Computed values

## Ga1 O32 Sc15 Zn8 (R-3m, rhombohedral), without spin polarization
HSE06 results
calculated energy band gap: 4.95 eV

## BeP2 (beryllium diphosphide) (C2/c, monoclinic)
evGW0 results
calculated energy band gap: 1.88 eV

## S2 Te1 Tm2 (Immm, orthorhombic)
HSE06 results
remark: 4f levels left out
calculated energy band gap: 2.46 eV

## O32 Sc1 Sn4 Sr23 (Cmmm, orthorhombic)
r²SCANh results
calculated energy band gap: 0.00 eV

## Ag1 Ba8 C8 F16 O24 Zn7 (P-6, hexagonal)
HSE06 results
calculated energy band gap: 2.26 eV

## Cs3K7Au2 (Cmmm)
HSE06 results
calculated energy band gap: 0.00 eV

## RbTmW2O8 (rubidium thulium double tungstate) (P-1, triclinic)
HSE06 results
remark: 4f levels left out
calculated energy band gap: 5.10 eV

## S1 Si1 Te1 (P21/c, monoclinic)
DD-RSH-CAM with spin-orbit coupling results
calculated energy band gap: 3.34 eV

## K2CN2 (potassium cyanamide) (C2/m, monoclinic)
HSE06 results
calculated energy band gap: 4.62 eV

## CuAu-ordered In0.5Ga0.5P (P-4m2, tetragonal)
r2SCAN results
calculated energy band gap: 1.36 eV
measured: In0.5Ga0.5P (phase not stated): band gap 1.8 eV

## Y3CoO6 (R-3)
HSE06 results
calculated energy band gap: 4.51 eV

## CdI2-type hafnium diselenide
HSE06 results
calculated energy band gap: 1.16 eV
measured: band gap 1.1 eV

## Bi12 Cr1 In3 O28 (P1, triclinic)
r2SCAN results
calculated energy band gap: 0.36 eV

## TiTaN (P2/m)
r2SCAN results
calculated energy band gap: 0.00 eV

## ordered Ga0.25Al0.75Sb (P-43m, cubic)
r²SCAN+rVV10 results
calculated energy band gap: 0.76 eV

## BaCrO4 (Pnma)
HSE06 results
calculated energy band gap: 4.39 eV
measured: band gap 2.63 eV (powder, UV-visible diffuse reflectance)

## Ga1 La3 O6 (Cmc21, orthorhombic), start: r²SCAN
GW (G₀W₀@r²SCAN) results
calculated energy band gap: 6.12 eV

## kagome-staircase nickel orthovanadate
HSE06 results
calculated energy band gap: 3.80 eV
measured: band gap 2.35 eV (Kagome staircase, commensurate antiferromagnetic state, single crystal, 1.6 K, optical absorption)

## ordered CdTe0.75S0.25 (Pmm2, orthorhombic)
HSE06 with spin-orbit coupling results
calculated energy band gap: 1.14 eV

## chalcopyrite copper gallium sulfide
DD-r²SCANH with spin-orbit coupling results
calculated energy band gap: 2.29 eV
measured: band gap 2.4 eV

## LaB3O6 (lanthanum metaborate) (C2/c, monoclinic)
HSE06 results
calculated energy band gap: 7.40 eV

## ordered BeTe0.5Se0.5 (I-42d, tetragonal)
HSE06 with spin-orbit coupling results
calculated energy band gap: 2.72 eV

## As2 Mn1 Na2 (Ibam, orthorhombic)
r2SCAN results
calculated energy band gap: 0.00 eV

## MgBeTe2 (I-42d)
G0W0 with spin-orbit coupling results
calculated energy band gap: 3.28 eV